DFT (PBEsol) predicts that FeSi-type RuSi (P213) (-1.5% biaxial strain in the (001) plane) has a volume of 12.7 Å³/atom.

DFT-LDA predicts that In5GaN6 (Cm, No. 8) (-0.8% strain applied along the [001] axis) has a volume of 14.2 Å³/atom.

Stillinger-Weber (force field) gives 10H-ZnS (-2.4% strain applied along the [0001] axis) a volume of 19.7 Å³/atom. In the lab, unstrained ZnS (10-layer polytype, P63mc) shows a volume of 19.76 Å³/atom (diffraction).

PBE+D3(BJ) predicts that 1T'-TaTe2 (+2% strain applied along the [100] axis) has a volume of 25.5 Å³/atom. As measured, unstrained TaTe2 (C2/m) has a volume of 26.32 Å³/atom (diffraction).

PET-OMAD-S (machine-learned potential) predicts that GaAl2N3 (I-4m2, No. 119) has a volume of 10.8 Å³/atom.

rVV10 predicts that L12 Pt3Zn has a volume of 15.6 Å³/atom. In the lab, it shows a volume of 14.75 Å³/atom (diffraction).

PET-OMat-S (machine-learned potential) predicts that AuGaSe2 (P3m1, No. 156) (at p = 1 GPa) has a volume of 25.9 Å³/atom.

SevenNet-0 (machine-learned potential) gives Hf2Ti3TaN6 (Cm, No. 8) a volume of 10.6 Å³/atom.

MACE-MPA-0 (machine-learned potential) predicts that ordered Ta0.75Nb0.25C (Cmmm, No. 65) (-2% strain applied along the [010] axis) has a volume of 11.1 Å³/atom.

PET-OMAD-S+D3(BJ) (machine-learned potential) gives MgAl2SiO6 (P-3m1, No. 164) a volume of 10.0 Å³/atom.

optB88-vdW gives Ca2H2ClBr (P4mm, No. 99) a volume of 17.9 Å³/atom.

optB88-vdW predicts that AlNbO4 (P-4m2) (at 6 GPa) has a volume of 9.7 Å³/atom.

r2SCAN meta-GGA gives FeNiP2Cl2 (Pm, No. 6) (at p = 6 GPa) a volume of 15.2 Å³/atom.

DFT (PBEsol) predicts that Cd5ZnP2BiAs (Amm2, No. 38) has a volume of 24.4 Å³/atom.

DFT (PBE) predicts that Li2BiNbO6 (R-3, No. 148) has a volume of 11.6 Å³/atom.

rigid-ion Morse (force field) predicts that ordered Ge0.5Si0.5O2 (Fmmm, No. 69) (at p = 16 GPa) has a volume of 17.3 Å³/atom.

PET-OMAD-S (machine-learned potential) gives ordered Hf0.25Ti0.75O2 (P2, No. 3) ((001) biaxial strain, ε = +0.75%) a volume of 10.7 Å³/atom.

PET-OMat-S+D3(BJ) (machine-learned potential) gives BaAl2SnO6 (R32, No. 155) (at p = 4.5 GPa) a volume of 10.9 Å³/atom.

PET-OMat-S (machine-learned potential) predicts that As2S2Te (I41md) has a volume of 32.7 Å³/atom.

PBE+D3(BJ) gives InBNAs (P-6m2, No. 187) a volume of 18.3 Å³/atom.

DFT-LDA predicts that TaVCSi (R3m) has a volume of 12.4 Å³/atom.

MACE-MPA-0+D3(BJ) (machine-learned potential) gives CdZrO3 (R3c, No. 161) a volume of 13.3 Å³/atom.

DFT (PBEsol) gives ordered Sc0.25Ga0.25Al0.5N (Pm, No. 6) a volume of 11.6 Å³/atom.

PET-OMAD-S (machine-learned potential) gives Lu2ScZn9 (P-3m1, No. 164) a volume of 17.1 Å³/atom.

DFT (PBEsol) predicts that ZrSi3O8 (P-4m2, No. 115) has a volume of 20.0 Å³/atom.

PET-OMat-S (machine-learned potential) gives CuGaSSe (P3m1) (+1% biaxial strain in the (11-20) plane) a volume of 21.5 Å³/atom.

DFT (PBE) predicts that β-Sn3N4 (P63/m, No. 176) (+3% strain applied along the [0001] axis) has a volume of 17.4 Å³/atom.

r2SCAN meta-GGA predicts that Na3F2Cl (Immm, No. 71) (Immm ordered phase) has a volume of 15.6 Å³/atom.

DFT (PBEsol) gives Sr2PbTiO6 (I4/m) a volume of 13.2 Å³/atom.

SevenNet-0 (machine-learned potential) gives Sc2InBN4 (Cmmm, No. 65) a volume of 10.7 Å³/atom.

PET-OMAD-S (machine-learned potential) gives PtNi3Al4 (R3, No. 146) a volume of 12.7 Å³/atom.

PET-MAD-S 1.6 (machine-learned potential) gives CsCl-type RuAl ((111) biaxial strain, ε = +0.75%) a volume of 13.4 Å³/atom. When unstrained RuAl (Pm-3m) is measured, the volume is 13.39 Å³/atom (diffraction).